First-principles data

Q: What does DFT-PBEsol give for TiAl [P-6m2] (3 + 3 superlattice)?
A: The volume is 16.3 Å³ per atom.

Q: What does DFT (r2SCAN) give for TiWSeS [P3m1, #156]?
A: The theoretical energy gap is 0.00 eV.

Q: What does DFT-PBE give for Ag₂AuAs [Cmcm, #63]?
A: The electronic density of states near the Fermi level (within about 0.4 eV) is 0.133 states/eV per atom.

Q: What does PBE+D3(BJ) give for NbWSe2S2 [P-6m2] (2 + 2 superlattice)?
A: The crystal density is 7.218 g/cc, the average nearest-neighbor distance ⟨dNN⟩ is 2.499 Å, the cell parameter a is 3.288 Å, the lattice parameter c is 12.26 Å, the S–neighbour distance averaged over the 3 closest atoms is 2.462 Å and the Se–neighbour distance averaged over the 3 closest atoms is 2.535 Å.

Q: What does DFT (LDA) give for Sn₂Ge₂SeSTe₂ [Pm, #6] (superlattice period 1 + 1) (remark: doubtful: it includes the strain energy of another functional's geometry)?
A: The enthalpy of formation is -0.19 eV per atom.

Task: estimate the SevenNet-l3i5+D3(BJ) (machine-learned potential) result for InAlO₃ [P6₃/mmc, #194].
Answer: enthalpy of formation -2.35 eV per atom

Task: estimate the PET-OMat-S (machine-learned potential) result for SiGe [I-4m2, #119] (superlattice period 3 + 3).
Answer: volume 22.0 Å³ per atom

Q: What does PBE+D3(BJ) give for Re2Mo2S2Se5Te [P3m1] (4 + 4 superlattice)?
A: The electronic density of states near the Fermi level (within about 0.4 eV) is 0.432 states/eV per atom.

Task: estimate the MACE-MPA-0 (machine-learned potential) result for AlInGaSb₃ [Pmn2₁, #31] (superlattice period 2 + 2).
Answer: modulus of rigidity (Hill average) 22.09 GPa, isotropic Young's modulus in the Voigt–Reuss–Hill (VRH) scheme 57.15 GPa, Hill-averaged Poisson ratio 0.294, HV (empirical estimate) 3.335 GPa, longitudinal wave velocity of the polycrystalline aggregate 3.879 km s⁻¹ and polycrystalline transverse sound velocity 2.096 km s⁻¹

Task: estimate the DFT (LDA) result for cubic perovskite CsSnBr₃.
Answer: volume 36.7 Å³ per atom

Task: estimate the DFT (r2SCAN) result for Sr₄As₂O [I4/mmm, #139].
Answer: directional harmonic mean hole mass ⟨1/mh*⟩⁻¹ 0.428 m_0

Q: What does WC give for NiFe [P-6m2, #187] (remark: doubtful: it includes the strain energy of another functional's geometry)?
A: The enthalpy of formation is 0.00 eV per atom.

Task: estimate the DFT-PBE result for Ca3Pb [Pm-3m] (remark: doubtful).
Answer: electronic density of states near the Fermi level (within about 0.4 eV) 0.357 states/eV per atom

Q: What does PET-OMat-S (machine-learned potential) give for AuCu3-type ThSn₃?
A: The volume is 27.0 Å³ per atom.
Measurements on it find a volume of 26.31 Å³/atom (diffraction).

Task: estimate the r²SCAN+D3(BJ) result for a 2D sheet of Sb₂SeTe₂ (2L, parallel, top-layer Te over bottom-layer Sb) (remark: doubtful).
Answer: electron affinity χ 4.87 eV

Task: estimate the DFT-PBE result for CsSnClBr₂ [P4/mmm, #123].
Answer: CBM effective mass 0.14 m_0

Task: estimate the r²SCAN+D3(BJ)-ATM result for a 2D sheet of InGaSTe (two monolayers stacked with a 180° twist, sulfur over hollow sites) (remark: doubtful).
Answer: electron affinity χ 3.51 eV

Q: What does GFN1-xTB (tight binding) give for Ge?
A: The volume is 24.4 Å³ per atom.
Measurements on it find a volume of 22.63 Å³/atom (298 K, diffraction).

Task: estimate the PBE+D3(BJ) result for ZnSnO₂ [P4/nmm, #129] (superlattice period 2 + 2).
Answer: CBM effective mass 0.38 m_0

Q: What does DFT (r2SCAN) give for AgAuTl2O4 [P-6m2] (remark: doubtful)?
A: The electronic density of states near the Fermi level (within about 0.4 eV) is 0.132 states/eV per atom.

Q: What does WC give for TaNbC₂ [Pmma, #51]?
A: The electronic density of states near the Fermi level (within about 0.4 eV) is 0.426 states/eV per atom.

Task: estimate the DFT (LDA) result for a 2D sheet of InTe (parallel bilayer, Te-on-Te stacking).
Answer: IP 5.37 eV

Task: estimate the GFN1-xTB (tight binding) result for AlInGaP₃ [Pc, #7] (superlattice period 2 + 2).
Answer: volume 23.1 Å³ per atom

Task: estimate the DFT (r2SCAN) result for a sheet of MoSSe (two layers, turned 180°, S over a hollow) (remark: doubtful).
Answer: electron affinity χ 3.72 eV

Task: estimate the MACE-MPA-0 (machine-learned potential) result for HfZrSnSiO₈ [I-4m2, #119] (superlattice period 1 + 1).
Answer: volume 12.5 Å³ per atom

Task: estimate the DFT (LDA) result for In₃GaAs₂P₂ [Pm, #6] (superlattice period 2 + 2).
Answer: theoretical energy gap 0.00 eV

Q: What does PET-OMat-S (machine-learned potential) give for Li₄Ag₂BiSb [P-4m2, #115] (superlattice period 1 + 1)?
A: The bulk modulus K is 42 GPa.

Task: estimate the DFT-PBE result for Li2MgAg [Pmmm] (3 + 3 superlattice).
Answer: volume 18.1 Å³ per atom

Q: What does PET-OMat-S (machine-learned potential) give for TiVO₄ [Pnc2, #30]?
A: The volume is 10.4 Å³ per atom.

Q: What does DFT-PBEsol give for CoFe [P-6m2, #187]?
A: The theoretical energy gap is 0.00 eV.
Experiment gives CoFe (phase not stated) a band gap of 0 eV (metallic, no gap).

Task: estimate the DFT-PBE result for K2TaNbO6 [Pmm2] (1 + 1 superlattice).
Answer: crystal density 5.619 g/cc, average nearest-neighbor distance ⟨dNN⟩ 2.103 Å, cell parameter a 4.007 Å, b-axis length 5.740 Å, lattice parameter c 5.757 Å and Nb–neighbour distance averaged over the 6 closest atoms 2.026 Å

Task: estimate the DFT-PBE result for TiAu [P-3m1, #164] (superlattice period 4 + 4).
Answer: electronic density of states near the Fermi level (within about 0.4 eV) 0.865 states/eV per atom